Simulation summary

Stillinger-Weber (force field) run on tetragonal Zn₄SeTe₃ (I4̄2m) (remark: without LO-TO splitting) finished: highest phonon wavenumber at q = 0 (without LO–TO splitting) = 305 1/cm
MACE-MPA-0+D3(BJ) (machine-learned potential) run on rutile hafnium oxide (P4₂/mnm) finished: relative energy vs. the P21/c polymorph = 37.85 meV per atom
GGA-PBEsol run on orthorhombic ZrO₂ (zirconia) (Pca2₁), +1% biaxial strain in the (100) plane finished: static εr = 27.2; vs experiment: ZrO2 (phase not stated): static permittivity = 24 (approximate, gate dielectric)
r²SCAN run on HfSe₂ (hafnium diselenide), freestanding sheet finished: theoretical Eg (direct) = 1.837 eV
GGA-PBEsol run on Sn2PbSi5 (Cmm2), +1% biaxial strain in the (001) plane finished: atomic volume = 25.6 A^3/atom
r²SCAN run on Mn3Ni6InGa2 (P-3m1), +2.4% biaxial strain in the (0001) plane finished: DOS within ~0.4 eV of EF = 0.573 states/eV per atom, spin polarization around the Fermi energy = -37.92 %, largest on-site spin moment = 3.786 μB, strain energy = 14.69 meV per atom, average in-plane stress (σxx + σyy)/2 (tensile > 0) = 7.345 GPa
GGA-PBEsol run on rhombohedral YKS₂ (R3̄m) finished: me* = 0.54 m0
GGA-PBE run on 2H-gallium phosphide, +1% biaxial strain in the (0001) plane finished: cell length a = 3.919 Å, length of lattice vector c = 6.372 Å, density = 3.946 g/cc, mean distance to the closest neighbouring atom = 2.395 Å, min. Ga–1NN distance = 2.395 Å, longest Ga–neighbour distance in the first coordination sphere = 2.397 Å; vs experiment: GaP (P63mc): a = 3.839, c = 6.34 Å (nanostructure, powder X-ray diffraction); unstrained GaP (cubic -43m, F-43m): density = 4.13 g/cm³